DFT results

compound	space group	functional	Debye temperature from elastic constants [K]	measured
WCo3	Pm-3m	DFT (PBEsol)	527.8	-
Sn2Ge3Si3	Cm	MACE-MPA-0 (machine-learned potential)	290.6	-
ordered AlP$_{0.5}$As$_{0.5}$	Pmn2$_{1}$	GFN1-xTB (tight binding)	393.1	-
MgZnSn$_{2}$O$_{6}$	R3	DFT (r2SCAN)	494.9	-
zinc-blende indium monobismuthide	-	PET-OMat-S (machine-learned potential)	116.1	InBi (P4/nmm): Debye temperature 139.8 K (calorimetric, low-temperature specific heat)
NbAlC$_{2}$	P4/mmm	DFT (PBE)	791.2	-
dhcp Al	P63/mmc	CHGNet 0.3.0 (machine-learned potential)	267.4	Al (phase not stated): Debye temperature 428 K (low temperature limit)
Ba$_{2}$HgTeO$_{6}$	Fm-3m	DFT (PBEsol)	282.8	-
ordered PbSn$_{0.5}$Ge$_{0.5}$	P-4m2	DFT (PBEsol)	151.9	-
GaAlPSb	Pmm2	MACE-MPA-0 (machine-learned potential)	321.6	-
LiSb	P4/mmm	DFT (r2SCAN)	219.8	-
SnSi$_{5}$Ge$_{6}$	Pmm2	PET-OMat-S (machine-learned potential)	388.2	-
SnCdS$_{2}$	P4/mmm	DFT (PBEsol)	278.9	-
GeHf5N8	Pm	DFT (PBEsol)	311.5	-
Ge5Si	P-3m1	DFT (r2SCAN)	405.4	-
Sc$_{2}$InAlN$_{4}$	P2/m	DFT (LDA)	743.1	-
AuScTe$_{2}$	R3m	DFT (PBE)	89.37	-
Ge$_{5}$Si$_{9}$	R3m	DFT (PBEsol)	487.7	-
diindium pentatelluride	I4/m	rev-vdW-DF2	160.2	-
Zr$_{2}$N$_{2}$O	I4/mmm	DFT (PBEsol)	389.4	-
wurtzite indium(III) phosphide	P6$_{3}$mc	DFT (PBE)	289.0	InP (zincblende, F-43m): Debye temperature 420 K (273 K, calorimetric)
InBPSb	R3m	DFT (r2SCAN)	360.7	-
HfZrGeO$_{6}$	P3m1	DFT (PBE)	471.6	-
ordered Ge$_{0.875}$Si$_{0.125}$	P3m1	DFT (r2SCAN)	396.6	-